DFT results

Crystal & Space group & Theory & Volume [Å³/atom] & lab value \\
\hline
ScTm$_2$Li$_3$Se$_6$ & C2/m & DFT (r2SCAN) & 22 & - \\
NaGeSbO$_5$ & Pna2$_1$ & DFT (r2SCAN) & 14 & volume 14.04 Å³/atom (diffraction) \\
ZnIrCaGe & R3m & DFT (r2SCAN) & 20 & - \\
PaKRb$_2$Se$_4$ & P2/m & r2SCAN+rVV10 & 33 & - \\
AlZn$_3$Sr & I4mm & DFT (r2SCAN) & 21 & - \\
ScCu8In3 & R3m & DFT (r2SCAN) & 15 & - \\
MgFeCrO4 & Imma & r2SCAN+U & 11 & - \\
Rb$_3$Cs$_2$F$_6$ & C2/m & DFT (r2SCAN) & 26 & - \\
UMn$_2$Na$_3$Te$_6$ & C2/m & r2SCAN+rVV10 & 29 & - \\
In$_3$Ir$_2$La$_3$ & P-62m & DFT (r2SCAN) & 26 & - \\
Cu$_2$Ra$_2$O$_3$ & C2/m & DFT (r2SCAN) & 23 & - \\
CoNaCs$_2$O$_4$ & P2$_1$/m & r2SCAN+U & 19 & - \\